{"formula": "GdPaO4", "sg": "R-3m", "xc": "DFT (r2SCAN)", "bulk modulus [GPa]": 199}
{"formula": "Zn19SnC20N40", "sg": "P1", "xc": "DFT (r2SCAN)", "net moment [μB/atom]": 0.00}
{"formula": "ordered ScSe0.2S0.8", "sg": "R-3m", "xc": "r²SCAN+rVV10", "shear modulus [GPa]": 57, "Young's modulus [GPa]": 146}
{"formula": "hexagonal La2O3", "sg": "P-3m1", "xc": "r²SCAN+rVV10", "density [g/cm³]": 6.66, "cohesive energy [eV/atom]": 7.14, "measured": "density = 6.51 g/cm³ (theoretical full density), cohesive energy = 7.03 eV per atom (with the zero-point motion left in, extrapolated to 0 K, from enthalpies of formation and atomisation)"}
{"formula": "AlPt2Li (331) surface", "sg": "Fm-3m", "xc": "r²SCAN+rVV10", "work function [eV]": 4.25}
{"formula": "Sc3CsSb2Te2", "sg": "R-3m", "xc": "r²SCAN+rVV10", "bulk modulus [GPa]": 48}
{"formula": "RbCuS2H2", "sg": "C2", "xc": "DFT (r2SCAN)", "density [g/cm³]": 2.59, "energy above competing phases [meV/atom]": 44, "cohesive energy [eV/atom]": 3.06}
{"formula": "V3La2Sr6LiO16", "sg": "Cm", "xc": "r²SCAN+U", "bulk modulus [GPa]": 123}
{"formula": "CdLaSrSbO6", "sg": "Pc", "xc": "HSEsol", "net moment [μB/atom]": 0.00}
{"formula": "ordered CdSiAs0.5P1.5", "sg": "C2", "xc": "DFT (r2SCAN)", "energy of formation [eV/atom]": -0.27}
{"formula": "Hg4Hf5N4", "sg": "R-3m", "xc": "DFT (r2SCAN)", "volume [Å³/atom]": 16.3}
{"formula": "W16Zr8O63Te", "sg": "R3", "xc": "hybrid DFT (HSE06)", "calculated band gap with spin-orbit coupling [eV]": 2.50}
{"formula": "Pt2AlGe", "sg": "P21/c", "case": "(10-1) surface", "xc": "DFT (PBEsol)", "surface energy [J/m2]": 1.44}
{"formula": "La9B3C6I5", "sg": "Pmmn", "xc": "DFT (r2SCAN)", "shear modulus [GPa]": 26, "Young's modulus [GPa]": 67}
{"formula": "TlLa11Mo12N36", "sg": "C2", "xc": "HSEsol", "calculated band gap [eV]": 2.56}
{"formula": "K2Mg2AsP", "sg": "Pmma", "xc": "hybrid DFT (HSE06)", "net moment [μB/atom]": 0.00}